DFT results

ZnAu₂Pd₂ (I4/mmm) by r2SCAN -> volume 16 Å3/atom
Zn₄HgCdS₄Se₂ (Cm) by PBEsol -> E_form -0.6 eV atom⁻¹
In₂Au₃AgY₆ (I4mm) by r2SCAN -> electronic DOS in a window of about ±0.4 eV centered on the Fermi energy 0.609 states/eV per atom, highest phonon frequency at q = 0 for the cell used in the calculation 174.9 cm⁻¹, energy relative to the composition-weighted average of Y₃Ag₂In and Y₃Au₂In in their P4/mmm forms -2.922 meV/atom
ZnMoNb₂ (P4/mmm), -2.25% uniaxial strain along [110], other dimensions held by PET-OMat-S (machine-learned potential) -> E_strain 7.453 meV/atom, uniaxial stress (tension positive) -6.460 GPa
ZnNiLa₂ (Amm2) by r2SCAN -> min. optical phonon freq. at Γ (imag. as negative) 50.43 cm⁻¹
δ-SnAu, +0.5% uniaxial strain along [0001] by r2SCAN -> electronic DOS in a window of about ±0.2 eV centered on the Fermi energy 0.318 states/eV per atom, average vF 12.03 10⁵ m/s
YZrIr2Al (I-4m2), -2.4% uniaxial strain along [001] by PBEsol -> electronic DOS in a window of about ±0.2 eV centered on the Fermi energy 0.780 states/eV per atom, uniaxial stress (tension positive) -3.479 GPa
TiMg (P6̄m2) by r2SCAN+rVV10 (remark: doubtful: it includes the strain energy of another functional's geometry) -> E_form 0.1 eV atom⁻¹
AuAgNa₆O₂ (P6̄m2) by SevenNet-0 (machine-learned potential) -> E_form -0.7 eV atom⁻¹
BaGe2I6 (R-3m) by rVV10 -> theoretical minimum direct band gap 1.814 eV
SnCu₃Ca₂ (R3̄m), on the lattice of Ca2Pt3Sn by PBEsol -> phonon-limited in-plane resistivity ρab at 300 K 26.44 μΩ-cm, phonon-induced electrical resistivity in the c direction at 300 K 17.46 μΩ-cm, λep 0.404, electronic MFP λe (T = 300 K) 7.273 nm
Pb2Ge2S3Se (R-3m) by PBEsol -> E_form -0.4 eV atom⁻¹
Co₂MoTa (Pmmm) by HSE06 (remark: doubtful: it includes the strain energy of another functional's geometry) -> E_form 0.4 eV atom⁻¹
SiGe9 (I-4m2), +1.6% uniaxial strain along [110], other dimensions held by PET-OMAD-S (machine-learned potential) (remark: without LO-TO splitting) -> highest optical phonon frequency at Γ 372 cm⁻¹
pyrite-type SnO₂ (Pa3̄), -0.5% uniaxial strain along [111] by GLLB-SC -> theoretical minimum direct band gap 3.075 eV; vs lab value: unstrained SnO2 (rutile, P42/mnm): band gap = 3.5 eV
Al₂CaC₂ (P3̄m1) by PBEsol -> hole conductivity effective mass (directional harmonic mean) 0.469 m0, polycrystalline shear modulus in the Voigt-Reuss-Hill approximation 112.5 GPa, VRH Young's modulus 262.0 GPa, c11 305.6 GPa, c12 63.91 GPa
AuBaSi₃ (I4mm) by PBEsol -> bulk elastic modulus 88 GPa
AlGa₃SbP₃ (Pm) by HSE06 (remark: doubtful) -> electron effective mass 0.21 m0
NbCsS₂ (P6̄m2) by r2SCAN (remark: doubtful: the gap is so narrow that the bands may be inverted) -> hole conductivity effective mass (directional harmonic mean) 0.450 m0
rhombohedral MoB₂ by PET-MAD-S 1.6 (machine-learned potential) -> volume 9 Å3/atom; vs lab value: MoB2 (P6/mmm): volume = 8.27 Å³/atom (diffraction)
AlGaSc₂N₄ (P2/m), +2% uniaxial strain along [100] by PBEsol -> volume 10 Å3/atom
Al₂SrS₄ (Cccm) by AM05 -> theoretical bandgap 4.0 eV
Al₃P₂As (I4̄m2) by MN15-L (remark: doubtful) -> electron effective mass 0.33 m0
CoIr3Sb4Te4 (R3), -2.4% biaxial strain in the (0001) plane by r2SCAN -> volume 21 Å3/atom
LaCr2Si2C (P4/mmm), +1% uniaxial strain along [001] by rMS-RPBEl -> theoretical bandgap 0.0 eV
Pt8Co2ZnHg (I4/mmm) by PBEsol -> volume 15 Å3/atom
stannite ZnCu₂SiTe₄ by PBEsol -> volume 26 Å3/atom
Ni₂YP₂ (P3̄m1), on the lattice of ScNi2P2 by r2SCAN -> phonon-limited in-plane resistivity ρab at 300 K 19.53 μΩ-cm, phonon-induced electrical resistivity in the c direction at 300 K 23.00 μΩ-cm, λep 0.429, electronic MFP λe (T = 300 K) 6.533 nm
BiLuSr₂O₆ (C2/m) by WC -> theoretical bandgap 2.0 eV
scheelite-type W₂BiNaO₈ (I4̄) by HSE06 -> theoretical minimum direct band gap 4.816 eV; vs lab value: W2BiNaO8 (alloy, I41/a): band gap = 3.5 eV (300 K, optical transmission)
wurtzite ZnO (P63mc), +4.5% shear strain between [1-100] and [11-20] by BLYP -> min. optical phonon freq. at Γ (imag. as negative) 79.00 cm⁻¹
Tl₂CuAgS₄ (I4̄) by TASK -> theoretical bandgap 0.0 eV